{"compound": "fcc scandium", "method": "PET-MAD-S 1.6 (machine-learned potential)", "polycrystalline longitudinal elastic wave velocity v_l [km/s]": 4.947, "aggregate shear-wave velocity V_S [km/s]": 2.607, "θ_D from the mean sound velocity [K]": 295.3, "lab value": "Sc (P63/mmc): longitudinal speed of sound = 5.57 km/s, transverse speed of sound = 3.07 km/s (polycrystal, transducer transit time); Sc (phase not stated): Debye temperature = 360 K (low temperature limit)"}
{"compound": "L12 Ni3Pd", "space_group": "Pm-3m", "method": "MEAM (force field)", "polycrystalline longitudinal elastic wave velocity v_l [km/s]": 5.487, "aggregate shear-wave velocity V_S [km/s]": 2.846, "θ_D from the mean sound velocity [K]": 413.0}
{"compound": "SnSi4GeN8", "space_group": "Pm", "method": "PET-OMat-S+D3(BJ) (machine-learned potential)", "polycrystalline longitudinal elastic wave velocity v_l [km/s]": 8.229, "aggregate shear-wave velocity V_S [km/s]": 4.250, "θ_D from the mean sound velocity [K]": 623.9}
{"compound": "diamond cubic Si", "space_group": "Fd-3m", "method": "GGA-PBE", "polycrystalline longitudinal elastic wave velocity v_l [km/s]": 8.696, "aggregate shear-wave velocity V_S [km/s]": 5.242, "θ_D from the mean sound velocity [K]": 631.1, "lab value": "longitudinal speed of sound = 8429 m/s, transverse speed of sound = 5.35 km/s (298 K, isotropic average from elastic moduli), Debye temperature = 640 K (bulk value)"}
{"compound": "NaYSeS", "space_group": "Cm", "method": "GGA-PBEsol", "polycrystalline longitudinal elastic wave velocity v_l [km/s]": 4.583, "aggregate shear-wave velocity V_S [km/s]": 2.704, "θ_D from the mean sound velocity [K]": 311.4}
{"compound": "C", "space_group": "Fd-3m", "method": "GGA-PBEsol", "polycrystalline longitudinal elastic wave velocity v_l [km/s]": 18.02, "aggregate shear-wave velocity V_S [km/s]": 12.18, "θ_D from the mean sound velocity [K]": 2227, "lab value": "longitudinal speed of sound = 18000 m/s (diamond), transverse speed of sound = 12.8 km/s (diamond), Debye temperature = 1860 K (diamond, approximate value)"}
{"compound": "rock-salt calcium monoselenide", "space_group": "Fm-3m", "method": "r²SCAN", "polycrystalline longitudinal elastic wave velocity v_l [km/s]": 5.168, "aggregate shear-wave velocity V_S [km/s]": 3.127, "θ_D from the mean sound velocity [K]": 346.3}
{"compound": "zinc-blende ZnS", "space_group": "F-43m", "method": "SevenNet-0 (machine-learned potential)", "polycrystalline longitudinal elastic wave velocity v_l [km/s]": 5.334, "aggregate shear-wave velocity V_S [km/s]": 2.816, "θ_D from the mean sound velocity [K]": 343.9, "lab value": "longitudinal speed of sound = 5.31 km/s (sphalerite, mean value for mineral), transverse speed of sound = 2.776 km/s (295 K, Voigt-Reuss-Hill average of measured elastic constants), Debye temperature = 330 K (cubic)"}
{"compound": "zinc-blende gallium monophosphide", "space_group": "F-43m", "method": "PBEsol+D3", "polycrystalline longitudinal elastic wave velocity v_l [km/s]": 6.180, "aggregate shear-wave velocity V_S [km/s]": 3.492, "θ_D from the mean sound velocity [K]": 423.9, "lab value": "longitudinal speed of sound = 6.32 km/s (298 K), transverse speed of sound = 3.75 km/s, Debye temperature = 456 K (zincblende)"}
{"compound": "CoIr", "space_group": "P4/mmm", "method": "GGA-PBEsol", "polycrystalline longitudinal elastic wave velocity v_l [km/s]": 5.775, "aggregate shear-wave velocity V_S [km/s]": 3.317, "θ_D from the mean sound velocity [K]": 477.1}
{"compound": "face-centered cubic palladium", "method": "EAM (force field)", "polycrystalline longitudinal elastic wave velocity v_l [km/s]": 4.659, "aggregate shear-wave velocity V_S [km/s]": 2.028, "θ_D from the mean sound velocity [K]": 278.2, "lab value": "longitudinal speed of sound = 4.57 km/s (ultrasonic), transverse speed of sound = 1900 m/s (fcc), Debye temperature = 278.3 K (polycrystal, calorimetric, Heat capacity at 1.4-4.2 K)"}
{"compound": "In2Ga3As2N3", "space_group": "C2", "method": "PET-MAD-S 1.6 (machine-learned potential)", "polycrystalline longitudinal elastic wave velocity v_l [km/s]": 5.419, "aggregate shear-wave velocity V_S [km/s]": 2.995, "θ_D from the mean sound velocity [K]": 386.6}
{"compound": "zinc-blende aluminum monophosphide", "space_group": "F-43m", "method": "GGA-PBE", "polycrystalline longitudinal elastic wave velocity v_l [km/s]": 7.948, "aggregate shear-wave velocity V_S [km/s]": 4.522, "θ_D from the mean sound velocity [K]": 543.6, "lab value": "Debye temperature = 687 K (300 K)"}
{"compound": "cubic perovskite CaSnO3", "space_group": "Pm-3m", "method": "rigid-ion Morse (force field)", "polycrystalline longitudinal elastic wave velocity v_l [km/s]": 7.323, "aggregate shear-wave velocity V_S [km/s]": 4.209, "θ_D from the mean sound velocity [K]": 592.8, "lab value": "CaSnO3 (orthorhombic, Pnma): longitudinal speed of sound = 6.97 km/s (polycrystal), transverse speed of sound = 4.02 km/s (polycrystal)"}
{"compound": "cubic barium metastannate", "space_group": "Pm-3m", "method": "revPBE", "remark": "doubtful", "polycrystalline longitudinal elastic wave velocity v_l [km/s]": 5.915, "aggregate shear-wave velocity V_S [km/s]": 3.601, "θ_D from the mean sound velocity [K]": 478.5, "lab value": "longitudinal speed of sound = 6.37 km/s (at 95% of full density, at room temperature, by ultrasonic pulse-echo, on a polycrystal), transverse speed of sound = 3.81 km/s (at 95% of the theoretical density, at room temperature, by ultrasonic pulse-echo, on a sintered polycrystal), Debye temperature = 497 K (cubic, single crystal, calorimetric, undoped, flux-grown, specific heat)"}
{"compound": "Al4PAs3", "space_group": "Pm", "method": "GGA-PBEsol", "polycrystalline longitudinal elastic wave velocity v_l [km/s]": 6.152, "aggregate shear-wave velocity V_S [km/s]": 3.417, "θ_D from the mean sound velocity [K]": 403.1}